First-principles data

| Compound | Symmetry | Method | Result | measured |
|---|---|---|---|---|
| KTlHgF6 | P-6 | r²SCAN | crystal density 7.74 g/cm3; decomposition energy (negative if stable) 33 meV atom⁻¹; crystal binding energy relative to isolated atoms 3.05 eV/atom | - |
| MnNiRuSn | F-43m | r²SCAN | crystal density 9.53 g/cm3; decomposition energy (negative if stable) 20 meV atom⁻¹; crystal binding energy relative to isolated atoms 4.57 eV/atom; DOS at EF 0.27 per eV per atom | - |
| Tl2CuRhBr6 | R-3 | r²SCAN+rVV10 | crystal density 6.71 g/cm3; decomposition energy (negative if stable) 40 meV atom⁻¹; crystal binding energy relative to isolated atoms 2.98 eV/atom | - |
| Sr2CoFeO6 | I4/mmm | r²SCAN+U | net magnetic moment μ 0.70 μB/atom | SrFe0.5Co0.5O3 (alloy, Pm-3m): saturation moment per atom 0.604 μB |